DFT results

With DFT (LDA), we obtain for AlB2-type HfB2 (space group P6/mmm) a density of states within about 0.4 eV of the Fermi energy of 0.089 states/eV per atom. Calculations on cubic Li (lithium) (space group Fm-3m) with DFT-PBEsol yield a density of states within about 0.4 eV of the Fermi energy of 0.476 states/eV per atom, a G_H of 5.72 GPa, a VRH Young's modulus of 15.09 GPa, a total energy with respect to the body-centered cubic phase of -5.76 meV per atom and an isotropic Poisson ratio (VRH) of 0.320. In the lab, Li (Im-3m) shows a shear modulus of 4 GPa (298 K, Hill average of elastic constants measured by nanoindentation). In the lab, Li (bcc, Im-3m) shows a Young's modulus of 11.7 GPa and a Poisson's ratio of 0.36 (298 K). With DFT-PBEsol, we obtain for trigonal NiRu2Ga3 (space group P-3m1) a density of states within about 0.4 eV of the Fermi energy of 0.281 states/eV per atom, a G_H of 89.30 GPa, a VRH Young's modulus of 234.8 GPa, a maximum phonon frequency at Γ (simulation cell) of 254.2 1/cm, a mixing energy relative to RuGa and NiGa in the Pm-3m structure of -37.60 meV per atom and an isotropic Poisson ratio (VRH) of 0.315. Calculations on rock-salt scandium arsenide (space group Fm-3m) with DFT-PBEsol yield a density of states within about 0.4 eV of the Fermi energy of 0.151 states/eV per atom, a G_H of 57.06 GPa, a VRH Young's modulus of 142.2 GPa, an elastic stiffness c11 of 213.4 GPa, an elastic stiffness c12 of 33.29 GPa and an elastic stiffness c44 of 41.68 GPa. With LAK, we obtain for tetragonal ordered Hf0.5Ti0.5 (space group P4/mmm) a density of states within about 0.4 eV of the Fermi energy of 1.444 states/eV per atom and an alloy formation energy referenced to the Fm-3m phases of hafnium and titanium of 32.97 meV per atom. With DFT-PBEsol, we obtain for rock-salt LaTe (space group Fm-3m) a density of states within about 0.4 eV of the Fermi energy of 0.634 states/eV per atom. With DFT-PBE, we obtain for hexagonal close-packed aluminum a density of states within about 0.4 eV of the Fermi energy of 0.415 states/eV per atom. Calculations on cubic Hf4CN3 (space group Pm-3m) with DFT-r2SCAN (remark: doubtful) yield a density of states within about 0.4 eV of the Fermi energy of 0.248 states/eV per atom. Calculations on cubic CoNi3Al4 (space group Im-3m) with DFT-r2SCAN yield a density of states within about 0.4 eV of the Fermi energy of 0.354 states/eV per atom, a spin polarisation near the Fermi level of -9.95 % and a largest on-site spin moment of 1.182 μ_B. Calculations on hexagonal ordered Mg0.25Zn0.75 (space group P63/mmc) with DFT-PBE yield a density of states within about 0.4 eV of the Fermi energy of 0.244 states/eV per atom. Calculations on fcc iridium with DFT-PBE yield a density of states within about 0.4 eV of the Fermi energy of 0.997 states/eV per atom. Calculations on cubic OsAl (space group Pm-3m) with DFT-PBEsol yield a density of states within about 0.4 eV of the Fermi energy of 0.646 states/eV per atom, a G_H of 130.0 GPa, a VRH Young's modulus of 333.6 GPa, an elastic stiffness c11 of 378.4 GPa, an elastic stiffness c12 of 194.7 GPa and an elastic stiffness c44 of 164.1 GPa. Calculations on orthorhombic osmium diboride (space group Pmmn) with DFT (LDA) yield a density of states within about 0.4 eV of the Fermi energy of 0.221 states/eV per atom. With DFT-PBE, we obtain for Au2Bi (space group Fd-3m) a density of states within about 0.4 eV of the Fermi energy of 0.258 states/eV per atom. Calculations on bcc rubidium with PW91 yield a density of states within about 0.4 eV of the Fermi energy of 0.759 states/eV per atom. Calculations on rock-salt hafnium carbide with rev-vdW-DF2 yield a density of states within about 0.4 eV of the Fermi energy of 0.146 states/eV per atom. Calculations on NaCl-type scandium monoselenide with vdW-DF-cx yield a density of states within about 0.4 eV of the Fermi energy of 0.580 states/eV per atom. Calculations on cubic Ag3Pb (space group Pm-3m) with LAK (remark: doubtful) yield a density of states within about 0.4 eV of the Fermi energy of 0.330 states/eV per atom. Calculations on B2 YAu (space group Pm-3m) with DFT-PBEsol yield a density of states within about 0.4 eV of the Fermi energy of 0.671 states/eV per atom, a G_H of 35.74 GPa, a VRH Young's modulus of 95.43 GPa, a maximum phonon frequency at Γ (simulation cell) of 145.1 1/cm, an isotropic Poisson ratio (VRH) of 0.335 and a speed of sound (longitudinal, polycrystalline) of 3.681 km s⁻¹. Calculations on tetragonal CoOsAl2 (space group P4/mmm) with rSCAN yield a density of states within about 0.4 eV of the Fermi energy of 0.605 states/eV per atom and a mixing energy relative to OsAl and CoAl in the Pm-3m structure of 7.387 meV per atom. With DFT-r2SCAN, we obtain for fcc platinum (remark: doubtful) a density of states within about 0.4 eV of the Fermi energy of 1.437 states/eV per atom. With DFT-PBEsol, we obtain for B2 Mo0.5W0.5 (space group Pm-3m) a density of states within about 0.4 eV of the Fermi energy of 0.529 states/eV per atom, a G_H of 144.0 GPa, a VRH Young's modulus of 373.2 GPa, a maximum phonon frequency at Γ (simulation cell) of 242.4 1/cm, an alloy formation energy referenced to the Im-3m phases of molybdenum and tungsten of -11.41 meV per atom and an isotropic Poisson ratio (VRH) of 0.296. Calculations on rhombohedral Nb2VB6 (space group R-3m) with RPBE yield a density of states within about 0.4 eV of the Fermi energy of 0.394 states/eV per atom. Calculations on cubic Cu3Rh (space group Pm-3m) with WC yield a density of states within about 0.4 eV of the Fermi energy of 0.811 states/eV per atom.